1. CaIrO3-type MgGeO3, substitutional sulfur on the oxygen site (4-fold site), substitution level 1/18: TASK calculated widest DOS gap near the Fermi level E_F 2.799 eV, calculated energy gap between occupied and unoccupied states 2.799 eV [measured: undoped MgGeO3 (Pbca): optical gap 5.68 eV (polycrystal, 295 K, diffuse reflectance)]
2. MgVO3 (Cmcm): DFT (PBEsol) calculated widest DOS gap near the Fermi level E_F 2.433 eV, calculated energy gap between occupied and unoccupied states 0.900 eV
3. ThPbI6 (P-31c), substitutional selenium on the iodine site, substitution level 1/24: r²SCAN+rVV10 calculated widest DOS gap near the Fermi level E_F 1.693 eV, calculated energy gap between occupied and unoccupied states 0.819 eV
4. Zn7Se6Te (Imm2), neutral Se vacancy (site 3 of 3), 28-atom cell: HISS+SOC calculated widest DOS gap near the Fermi level E_F 2.224 eV, calculated energy gap between occupied and unoccupied states 2.224 eV